Computed values

## KZrSbO5 (C2/c, No. 15)
DD-RSH-CAM results
theoretical band gap: 5.50 eV

## MnFe2Rh (I4/mmm)
DFT (PBEsol) results
remark: doubtful; without LO-TO splitting
top optical phonon: 256 cm⁻¹

## Ti2V3Fe (R-3m)
MACE-MPA-0 (machine-learned potential) results
remark: doubtful: it relaxed to a cell whose proportions differ from the given one's by over 8%
energy of formation: -0.11 eV per atom

## D019 Fe3Sn, -1.2% equibiaxial strain in (0001)
MACE-MPA-0 (machine-learned potential) results
volume: 13.9 Å³ per atom
experiment: unstrained Fe3Sn (P63/mmc): volume = 13.98 Å³/atom (diffraction)